First-principles data

K2HgSiTe4 in #121, uniaxial strain ∥ [001]: +1.5% by HSE -> calculated E_g^dir 1.704 eV, energy relative to the unstrained structure 1.152 meV/atom, applied uniaxial stress (σ > 0 for tension) 0.752 GPa
ordered SrMg0.5Hg1.5 in #8 by MACE-MPA-0 (machine-learned potential) -> K_0 25 GPa
Bi3SbO2S4 in #8 by HSE -> calculated E_g^dir 2.158 eV
Ti2NiZn5 in #139 by PBEsol+DMFT -> maximum dynamically screened moment of a d shell in the paramagnetic state 0.433 Bohr magnetons, highest instantaneous on-site magnetic moment of the d electrons 1.761 Bohr magnetons, quasiparticle mass enhancement 1.414
calcium boride in #221 by MS0 (remark: doubtful: the gap is so narrow that the bands may be crossed or inverted) -> calculated E_g^dir 0.116 eV; vs experiment: band gap 1.15 eV (cubic hexaboride, single crystal, ARPES combined with RIXS and x-ray absorption)
Ta5Re3 in #123 by GGA-PBEsol -> lowest zone-centre optic mode frequency (negative when imaginary) 69.45 cm⁻¹
Sr6AsP2At3 in #15 by PET-MAD-S 1.6 (machine-learned potential) -> volume per atom 37.2 A^3/atom
Zr3Pd3Al2Ga in Amm2, Amm2 order with 50% unlike pairs by r²SCAN -> ΔE_f -0.81 eV atom⁻¹
Fe3Pt12Al in #123, +2.25% (001) biaxial strain by HSE (remark: doubtful) -> energy relative to the unstrained structure 13.12 meV/atom, average in-plane stress (tensile positive) 5.977 GPa
Cu2MoSe4 in #121 by rev-vdW-DF2 -> elastic stiffness coefficient c12 14.22 GPa, elastic stiffness coefficient c13 12.36 GPa, elastic stiffness coefficient c33 30.16 GPa, elastic stiffness coefficient c44 11.99 GPa, VRH Poisson's ratio 0.232
HfTi2Cr2N5 in R3m by LDA (VWN) -> calculated bandgap 0.00 eV
phosphorus(III) fluoride in #40, at 2 gigapascals by rev-vdW-DF2 (remark: doubtful) -> electron effective mass 2.45 m₀